BaPdSnSi₂ (space group I4mm, #107), +4.5% shear, axes [001] and [110] | r2SCAN meta-GGA | calculated bandgap energy: 0.00 eV
orthorhombic zinc monoarsenide | r2SCAN meta-GGA | lowest optical phonon frequency at Γ (imaginary shown as negative): 57.48 1/cm | average lattice thermal conductivity at 300 K: 3.395 W m-1 K-1 | average κL at 300 K (isotopically pure): 3.412 W m-1 K-1 [measured: thermal conductivity 2 W/(m K) (295 K, total conductivity measured at 2-400 K)]
ordered Cd₀.₅Mg₀.₅S₀.₂₅Se₀.₇₅ (space group Amm2, #38) | r2SCAN meta-GGA | total (electronic + ionic) dielectric constant: 8.0
ordered ZnS₀.₆Te₀.₄ (space group C2, #5), [010] axis strained by +3%, remaining dimensions unchanged | Stillinger-Weber (force field) | lowest optical phonon frequency at Γ (imaginary shown as negative): 102.2 1/cm
La₂YO₃ (space group P3̄m1, #164), +1.2% equibiaxial strain in (0001) | HSE06 hybrid DFT (remark: without LO-TO splitting) | highest-frequency Γ mode without LO–TO splitting: 378 1/cm
SnGe₄C (space group P3m1, #156) | GGA-PBEsol (remark: without LO-TO splitting) | highest-frequency Γ mode without LO–TO splitting: 615 1/cm
FeCo (space group Amm2) | PBEsol+DMFT (remark: doubtful: the result may owe much to the strain of another method's geometry) | largest screened d-shell local moment in the paramagnetic phase: 0.660 μ_B | quasiparticle mass enhancement: 1.746
LaPdGa₂Si (space group Imm2, #44) | r2SCAN meta-GGA | density of electronic states g(E) within roughly 0.2 eV on either side of the Fermi level: 0.247 states/eV per atom